manganese disulphide [No. 227] by PET-OMat-S (machine-learned potential) => atomic volume 18.4 Å³ per atom [observed: MnS2 (Pa-3): volume 18.76 Å³/atom (diffraction)]
RbSrLaMoO6 [No. 216] by DFT-PBEsol => atomic volume 15.5 Å³ per atom
LaYRu6Si4 [No. 47] by DFT-PBEsol => atomic volume 16.0 Å³ per atom
ordered Ta0.4Nb0.6N [No. 187] by DFT-PBE => atomic volume 11.0 Å³ per atom
silicon(IV) oxide [No. 15], -0.75% biaxial strain in the (001) plane by DFT-PBEsol => atomic volume 12.8 Å³ per atom [observed: unstrained SiO2 (C2/c): volume 17.22 Å³/atom (diffraction)]
PdCo [No. 187] by MACE-MPA-0 (machine-learned potential) => atomic volume 13.4 Å³ per atom
WSi3C4 [P3m1] by DFT-r2SCAN => atomic volume 11.0 Å³ per atom
10H-ZnS [P63mc], +1.5% uniaxial strain along [11-20] by Stillinger-Weber (force field) => atomic volume 19.8 Å³ per atom [observed: unstrained ZnS (10-layer polytype, P63mc): volume 19.76 Å³/atom (diffraction)]